Computed values

Formula; Space group; Case; Method; Remark; Result; experiment
cubic CaVO₃; Pm3̄m; under an applied pressure of 12 GPa; PBE+U; doubtful; net moment 0.20 μB per atom; -
Au1 Bi1 Cu1; P4/nmm; -; PBE; -; volume 20.9 Å³ per atom; -
Zr3TiSnAl3; Pm; -; PBEsol; doubtful; density of states at the Fermi level 0.602 states/eV per atom; -
PbZnSe2; R-3m; -; PET-MAD-S 1.6 (machine-learned potential); -; lowest optical phonon at the zone centre (negative if imaginary) -29.39 cm⁻¹; -
Co1 Ge4 Ni1 Pd2; Pm; uniaxial strain ∥ [001]: +1.5%, transverse dimensions constant; LDA; -; "mean distance to the nearest neighbour 2.382 Å; shortest distance from Ni to its first shell of neighbours 2.407 Å; longest distance from Ni to its first shell of neighbours 2.888 Å"; -
Ag2 S1; Fm3̄m; -; PBEsol; -; volume 18.8 Å³ per atom; Ag2 S1 (P21/c): volume = 18.95 Å³/atom (diffraction)
AgAl3; Cmmm; +1.6% uniaxial strain along [010]; PBE; -; density of states within about 0.2 eV of the Fermi level 0.351 states/eV per atom; -
Ni1 Pt1 Si2; Pmc2₁; -; PBE; -; "lattice constant a 3.475 Å; lattice constant b 5.861 Å; lattice constant c 5.409 Å; density 9.344 g/cm³; mean distance to the nearest neighbour 2.338 Å; shortest distance from Si to its first shell of neighbours 2.317 Å"; -
zinc-blende SiC; -; (001)-plane biaxial strain: -1%; GW (G₀W₀@PBE); -; computed band gap 2.14 eV; unstrained SiC (3C, F-43m): band gap = 2.2 eV (298 K)
ordered WS₀.₂₅Se₁.₇₅; P3m1; -; GLLB-SC; -; computed band gap 1.29 eV; -
Sr2ZrSnO6; I4/m; +1% biaxial strain in the (110) plane; HSE06; -; computed smallest direct gap 5.813 eV; -
B2 Co1 Pt1; I4̄m2; (001)-plane biaxial strain: +1.5%; PBE; -; strain normal to the (001) plane -1.660 %; -